{"compound": "GeSiO4", "space_group": "Cmmm", "system": "+1% uniaxial strain along [001]", "method": "GW (G0W0@PBE)", "calculated band-gap energy [eV]": 5.2}
{"compound": "klockmannite copper(II) selenide", "system": "2.5 GPa", "method": "PBE", "calculated band-gap energy [eV]": 0.0}
{"compound": "PbSb", "space_group": "P4/mmm", "method": "optB88-vdW", "calculated band-gap energy [eV]": 0.0, "experimental value": "PbSb (phase not stated): band gap = 0 eV (a metal, no gap)"}
{"compound": "FeCo2Ni", "space_group": "P-6m2", "method": "LAK", "calculated band-gap energy [eV]": 0.0}
{"compound": "AlB3N2As2", "space_group": "Pmm2", "system": "at the lattice parameters of AlB3N2P2", "method": "rev-vdW-DF2", "calculated band-gap energy [eV]": 0.2}
{"compound": "AlB2As3", "space_group": "P-6m2", "system": "6 GPa", "method": "r2SCAN", "calculated band-gap energy [eV]": 0.0}
{"compound": "InSi2TaO8", "space_group": "I-4m2", "system": "at the lattice parameters of BiSi2TaO8", "method": "HSE06@PBE", "calculated band-gap energy [eV]": 5.1}
{"compound": "beta-BaCu2S2", "system": "uniaxially strained by -1% along [100]", "method": "RPBE", "calculated band-gap energy [eV]": 0.7, "experimental value": "unstrained BaCu2S2 (phase not stated): band gap = 2.3 eV"}
{"compound": "cubic titanium carbide", "system": "(111) in-plane biaxial strain of +1%", "method": "PBE", "calculated band-gap energy [eV]": 0.0}
{"compound": "LaYTe6", "space_group": "Amm2", "system": "(001) in-plane biaxial strain of +2.4%", "method": "optB88-vdW", "calculated band-gap energy [eV]": 0.0}
{"compound": "ZrYAg6", "space_group": "R-3m", "system": "at the lattice parameters of ErYAg6", "method": "PBEsol", "calculated band-gap energy [eV]": 0.0}
{"compound": "YAlGa2N4", "space_group": "I-4", "system": "uniaxially strained by +1.6% along [001]", "method": "optB88-vdW", "calculated band-gap energy [eV]": 2.0}
{"compound": "zirconia (ZrO2)", "space_group": "Pca21", "method": "PBE0@PBE", "calculated band-gap energy [eV]": 6.6, "experimental value": "ZrO2 (phase not stated): band gap = 5.6 eV (nominal reported gap)"}
{"compound": "cubic diamond (carbon)", "system": "(110) in-plane biaxial strain of +1%", "method": "GW (G0W0@PBE)", "calculated band-gap energy [eV]": 5.4, "experimental value": "unstrained C (diamond, Fd-3m): band gap = 5.5 eV (298 K)"}
{"compound": "B2 cesium chloride", "system": "(111) in-plane biaxial strain of -0.5%", "method": "GW (G0W0@PBE)", "calculated band-gap energy [eV]": 7.8, "experimental value": "unstrained CsCl (Pm-3m): band gap = 8.3 eV"}
{"compound": "rhombohedral potassium niobate", "method": "PBEsol", "calculated band-gap energy [eV]": 2.1}
{"compound": "Cd3SeTe2", "space_group": "P3m1", "method": "HSEsol", "calculated band-gap energy [eV]": 1.0}
{"compound": "ordered Sc0.2Ga0.4Al0.4N", "space_group": "R3m", "system": "5 GPa", "method": "LDA", "calculated band-gap energy [eV]": 2.8}
{"compound": "KScTi2O6", "space_group": "Amm2", "system": "at 10 GPa", "method": "PBE", "calculated band-gap energy [eV]": 2.4}
{"compound": "zirconium nitride (ZrN)", "space_group": "P63/mmc", "system": "uniaxially strained by +1% along [0001]", "method": "PBEsol+SOC", "calculated band-gap energy [eV]": 0.0, "experimental value": "unstrained ZrN (Fm-3m): band gap = 0 eV (a metal, no gap)"}
{"compound": "lutetium niobate (LuNbO4)", "space_group": "P-4m2", "method": "WC", "calculated band-gap energy [eV]": 1.4}
{"compound": "Li6NBr3", "space_group": "Fm-3m", "system": "8 GPa", "method": "PBE", "calculated band-gap energy [eV]": 2.6}
{"compound": "CO2", "space_group": "P6322", "method": "RPBE", "calculated band-gap energy [eV]": 5.8}
{"compound": "hcp hafnium", "system": "ε = +2% along [11-20], all other strain components zero", "method": "r2SCAN", "calculated band-gap energy [eV]": 0.0, "experimental value": "unstrained Hf (P63/mmc): band gap = 0 eV (a metal, no gap)"}